Q: What does HSEsol give for LuCu2As2 (space group P-3m1)?
A: The calculated band gap is 0.00 eV.

Q: What does HSE give for Hf2CoAl3 (space group P63/mmc)?
A: The calculated band gap is 0.00 eV.

Task: estimate the r2SCAN+rVV10 result for ZrPt2S2Se4 (space group P3m1).
Answer: calculated band gap 0.22 eV

Task: estimate the HSE06+D3(BJ) result for Zr3S2Se2Te2 (space group P3m1).
Answer: calculated band gap 0.00 eV

Q: What does HSE give for PtSbSe (space group P213)?
A: The calculated band gap is 0.00 eV.

Task: estimate the HSE result for RuCo6Ag3 (space group P3m1) (uniaxial strain ε = +3.6% along [1-100]).
Answer: calculated band gap 0.00 eV

Task: estimate the GGA-PBEsol result for PrAgAl3 (space group I4mm).
Answer: calculated band gap 0.00 eV

Task: estimate the r²SCAN result for KFeO6I (space group P312) (at a pressure of 5 GPa).
Answer: calculated band gap 0.84 eV

Q: What does LAK give for Mg6SnO8 (space group Fm-3m) ((001) biaxial strain, ε = -0.75%)?
A: The calculated band gap is 4.98 eV.

Q: What does DFT-LDA give for AlB2-type ZrB2 (uniaxial strain ε = +2% along [0001])?
A: The calculated band gap is 0.00 eV.

Q: What does rev-vdW-DF2 give for C3H3P7S3 (space group P-1)?
A: The calculated band gap is 0.00 eV.

As measured, unstrained Ni0.3333TiS2 (alloy) has a band gap of 0 eV (a metal, no gap).
Q: What does PBEsol+DMFT give for Ti3NiS6 (space group R-3) (uniaxial strain ε = +3% along [1-100])?
A: The calculated band gap is 0.00 eV.

Task: estimate the GGA-PBEsol result for VGaO3 (space group R3c).
Answer: calculated band gap 0.00 eV

Q: What does HSE give for SrMnWO6 (space group P312)?
A: The calculated band gap is 3.85 eV.

Measurements on NaSbS2 (C2/c) find a band gap of 1.73 eV (monoclinic, powder, 300 K, UV-Vis diffuse reflectance).
Q: What does r²SCAN give for monoclinic NaSbS2 (space group C2/c) (started as C2/c)?
A: The calculated band gap is 1.11 eV.

Q: What does HSE06+D3 give for Na2H16SO12 (space group P-1) (+2.25% biaxial strain parallel to (001), zero out-of-plane strain)?
A: The calculated band gap is 6.92 eV.